{"compound": "TlIn", "space_group": "R-3m", "system": "(11-20) surface, 8.7 Å film", "method": "revPBE", "E_vac − EF [eV]": 3.20}
{"compound": "C40 tantalum disilicide", "method": "GGA-PBE", "remark": "doubtful: it includes the strain energy of another functional's geometry", "enthalpy of formation [eV atom⁻¹]": -0.47, "measured": "formation enthalpy = -28 kcal/mol (C40)"}
{"compound": "platinum nickel silicide (PtNiSi2)", "space_group": "Pm", "system": "neutral missing Si atom (v_Si) (next to 2 Ni, 4 Pt and 4 Si), 24-atom supercell, elemental reference states", "method": "MACE-MPA-0 (machine-learned potential)", "energy of formation [eV]": 0.90}
{"compound": "Ca3MgCl8", "space_group": "C2/m", "method": "PBE+D3(BJ)", "volumetric mass density [g/cc]": 2.263, "mean nearest-neighbour (NN) spacing [Å]": 2.611, "a [Å]": 11.54, "b [Å]": 7.924, "lattice parameter c [Å]": 8.959, "lattice angle β of the conventional cell [deg]": 130.0}
{"compound": "lanthanum oxyiodide (LaOI)", "space_group": "P4/nmm", "method": "vdW-DF-cx", "average volume per atom [Å³/atom]": 25.6, "measured": "volume = 26.12 Å³/atom (diffraction)"}
{"compound": "cuprous oxide (Cu2O)", "space_group": "Pn-3m", "system": "(111) surface plane, t_film = 4.9 Å", "method": "vdW-DF-C09", "calculated bandgap energy [eV]": 0.84, "measured": "bulk Cu2O (Pn-3m): band gap = 2.1 eV (298 K)"}
{"compound": "hafnium tin sulfide (HfSn2S6)", "space_group": "C2/m", "system": "S-site P (P_S) (next to 3 Sn), on 1 of 18 sublattice sites", "method": "PBE+D3(BJ)", "calculated largest gap near EF [eV]": 0.252, "calculated HOMO-LUMO gap [eV]": 0.000}
{"compound": "ordered InSbSe1.5Te1.5", "space_group": "Imm2", "method": "GGA-PBE", "remark": "doubtful: it includes the strain energy of another functional's geometry", "enthalpy of formation [eV atom⁻¹]": -0.15}
{"compound": "(100) ordered Sb0.5PAs0.5Ga surface", "space_group": "Imm2", "system": "t_film = 3.9 Å", "method": "GGA-PBEsol", "remark": "doubtful: it includes the strain energy of another functional's geometry", "surface energy γ [J m⁻²]": 0.65}
{"compound": "Cu4Al3 intermetallic", "space_group": "C2/m", "system": "(100) surface plane, t_film = 8.4 Å", "method": "PW91", "E_vac − EF [eV]": 4.25}
{"compound": "brizziite (sodium antimonate)", "system": "(11-20) surface plane, t_film = 8.0 Å", "method": "PET-OMAD-S (machine-learned potential)", "surface energy γ [J m⁻²]": 1.08}
{"compound": "vanadium diselenide (VSe2)", "space_group": "P-3m1", "system": "atomically thin sheet, 2 layers thick", "method": "rev-vdW-DF2", "mean density of states in a window of roughly ±0.2 eV centred on EF [states/eV per atom]": 0.800}
{"compound": "Sn3Bi2 intermetallic", "space_group": "P-3m1", "method": "GGA-PBE", "a [Å]": 5.301, "lattice parameter c [Å]": 6.981, "volumetric mass density [g/cc]": 7.567, "mean nearest-neighbour (NN) spacing [Å]": 3.219, "shortest interatomic distance [Å]": 3.174}
{"compound": "InBPSb", "space_group": "P3m1", "method": "GGA-PBEsol", "average volume per atom [Å³/atom]": 21.5}
{"compound": "rock salt niobium carbide", "space_group": "Fm-3m", "method": "MEAM (force field)", "average volume per atom [Å³/atom]": 11.9, "measured": "volume = 11.16 Å³/atom (diffraction)"}
{"compound": "Y5Pb3 intermetallic", "space_group": "P63/mcm", "system": "neutral interstitial H (H_i), Pb-rich environment, 32 atoms per supercell", "method": "PET-OMAD-S (machine-learned potential)", "energy of formation [eV]": -0.74}
{"compound": "(110) chalcopyrite lithium indium telluride surface", "system": "t_film = 4.6 Å", "method": "rev-vdW-DF2", "valence band maximum below the vacuum level [eV]": 5.70}
{"compound": "hafnium tantalum nitride (HfTaN2)", "space_group": "P-6m2", "method": "LDA", "mean density of states in a window of roughly ±0.4 eV centred on EF [states/eV per atom]": 0.326}
{"compound": "magnesium niobium oxide (MgNb2O5)", "space_group": "Cmcm", "system": "(001) surface plane, t_film = 4.9 Å", "method": "GGA-PBEsol", "mean nearest-neighbour (NN) spacing [Å]": 1.882, "vertical distance between the film's topmost and bottommost nuclei [Å]": 3.583, "shortest interatomic distance [Å]": 1.789}
{"compound": "ordered CdS0.5Se0.5", "space_group": "R3m", "system": "neutral Se on the S site (Se_S), calculated in a cell of 28 atoms", "method": "HSE06@PBE", "calculated largest gap near EF [eV]": 1.535, "calculated HOMO-LUMO gap [eV]": 1.535}
{"compound": "ordered Hf0.5Zr0.5O2", "space_group": "Pc", "system": "O-site S (S_O) (site 4 of 4), on 1 of 16 sublattice sites", "method": "SevenNet-l3i5 (machine-learned potential)", "ΔE_sub [eV]": 4.67}
{"compound": "MgLu intermetallic", "system": "(11-20)-cut slab, ~10 Å thick, outermost Lu replaced by Sc", "method": "GGA-PBEsol", "E_vac − EF [eV]": 3.36}
{"compound": "As2Te3", "space_group": "C2/m", "system": "sheet, 1 layer", "method": "optB88-vdW", "remark": "doubtful: it includes the strain energy of another functional's geometry", "enthalpy of formation [eV atom⁻¹]": 0.13}
{"compound": "ordered BaZr0.5Ti0.5O3", "space_group": "P4mm", "method": "MACE-MPA-0 (machine-learned potential)", "average volume per atom [Å³/atom]": 14.5}